First-principles data

With AM05, we obtain for Ti4CN in No. 119 a mean atomic volume of 12.7 Å^3/atom.

Calculations on a sheet of CoI2 (two layers, turned 180°, I over I) with DFT (LDA) yield a workfunction of 4.76 eV.

With DFT-PBE, we obtain for PbGeSn2S2Se2 in No. 123 ((3+3) SL) a ΔEf of -0.36 eV per atom.

Calculations on Zr2TiHfN4 in No. 25 ((1+1) SL) with MACE-MPA-0 (machine-learned potential) yield a Hill shear modulus of 148.3 GPa, a modulus of elasticity (Hill average) of 370.9 GPa, a Poisson's ratio from the Hill-averaged bulk and shear moduli of 0.250, a longitudinal acoustic velocity (polycrystalline average) of 7.257 km s⁻¹, a S-wave velocity of the polycrystalline material of 4.189 km s⁻¹ and a Debye temperature from elastic constants of 615.0 K.

With DFT-PBE, we obtain for GaAlP2O8 in No. 5 ((2+2) SL) a mean atomic volume of 14.0 Å^3/atom.

Calculations on rock-salt BaSe with DFT (LDA) yield a calculated E_gap of 1.78 eV. Experiment gives it a band gap of 3.58 eV.

Calculations on Al3PSb2 in No. 44 with MACE-MPA-0 (machine-learned potential) yield a mean atomic volume of 26.2 Å^3/atom.

With PET-MAD-S 1.6 (machine-learned potential), we obtain for AgLi2Bi in Fm-3m (remark: doubtful: the cell's symmetry or starting geometry may have kept it from a lower structure) a mean atomic volume of 18.6 Å^3/atom. Measurements on AgLi2Bi (F-43m) find a volume of 19.10 Å³/atom (diffraction).

With MACE-MPA-0 (machine-learned potential), we obtain for CuCoP4 in No. 2 a mean atomic volume of 14.5 Å^3/atom.

With DFT-r2SCAN, we obtain for NbTaV2O8 in No. 115 ((2+2) SL) a magnetic moment of 0.33 μB per atom.

With HSEsol, we obtain for a freestanding sheet of In2S3 (bilayer, one layer rotated by 180°, S directly above S) an electron affinity of 5.82 eV.

With PW91, we obtain for anti-Ruddlesden–Popper Ca4As2O in No. 139 (remark: doubtful: it includes the strain energy of another functional's geometry) a ΔEf of -1.85 eV per atom.

With PET-OMAD-S (machine-learned potential), we obtain for In2Li4SbAs in No. 51 ((2+2) SL) a ΔEf of -0.36 eV per atom.

With PBE+D3(BJ), we obtain for a freestanding sheet of InSbSe2Te (double layer, interlayer rotation 180°, Te at the Se top site) (remark: doubtful) an electron affinity of 5.57 eV.

Calculations on NiPtFe2 in P4/mmm (1 + 1 superlattice) with PBEsol+SOC yield a magnetic moment of 1.64 μB per atom.

With HSEsol, we obtain for a freestanding sheet of ordered In0.5Ga0.5Te (double layer, interlayer rotation 180°, Te at the In top site) a calculated Eg^dir of 1.519 eV.

Calculations on ordered Hf0.5Zr0.5 in No. 164 ((2+2) SL) with DFT-PBE yield a mean atomic volume of 22.9 Å^3/atom.

Calculations on a freestanding sheet of C (bilayer, parallel stacking, C above a hollow site) with HSE03 (remark: doubtful) yield a workfunction of 4.32 eV.

With DFT-PBE, we obtain for MgGeO3 in No. 8 a calculated E_gap of 0.39 eV. As measured, MgGeO3 (Pbca) has an optical gap of 5.68 eV (polycrystal, 295 K, diffuse reflectance).

Calculations on defect chalcopyrite Ga2HgS4 with GW (G0W0 from PBEsol) yield a calculated E_gap of 2.65 eV. In the lab, it shows a band gap of 2.79 eV (300 K, data interpreted as indirect gap, unpolarized, optical measurements).

With PBE+D3(BJ), we obtain for TaNbS2Se2 in P3m1 (4 + 4 superlattice) a ρ_calc of 7.045 g/cm³, a mean nearest-neighbor separation of 2.529 Å, a lattice parameter a of 3.357 Å, a lattice parameter c of 47.92 Å, an avg. distance from Nb to its 6 NNs of 2.529 Å and an avg. distance from Ta to its 6 NNs of 2.531 Å.

Calculations on ordered Al0.5Ga0.5P in No. 115 ((3+3) SL) with revPBE yield a mean atomic volume of 21.5 Å^3/atom.

With DFT-PBE, we obtain for Al2AgCuSe4 in No. 7 ((2+2) SL) a ΔEf of -0.61 eV per atom.

Calculations on a freestanding sheet of WO2 (double layer, interlayer rotation 180°, O at the W top site) with DFT-PBE yield a calculated E_gap of 1.22 eV.

Calculations on AuPt in No. 129 ((2+2) SL) with DFT-PBE yield a mean atomic volume of 16.7 Å^3/atom.

With revPBE+D3(BJ), we obtain for Cd2MgCaCl8 in No. 11 ((2+2) SL) (remark: doubtful: it includes the strain energy of another functional's geometry) a ΔEf of -1.73 eV per atom.

With LAK, we obtain for TiSnSe4 in I-4 (1 + 1 superlattice) an electron band mass of 0.62 m_e.

Calculations on Mg4SiGe in P4/mmm (1 + 1 superlattice) with DFT-HSE06 yield a calculated E_gap of 0.40 eV.

Calculations on Cu2AlInO4 in P3m1 (1 + 1 superlattice) with DFT-PBE yield a ΔEf of -1.24 eV per atom.

With DFT-PBE, we obtain for PdPtAs4 in P-1 (1 + 1 superlattice) a bulk modulus of 81 GPa.

With DFT-HSE06, we obtain for CrNbTiN3 in No. 164 a largest local magnetic moment (spin contribution) of 2.758 μ_B.

With DFT-r2SCAN, we obtain for a sheet of HfSTe (two layers, parallel, S over Te) a VBM depth below vacuum of 5.45 eV.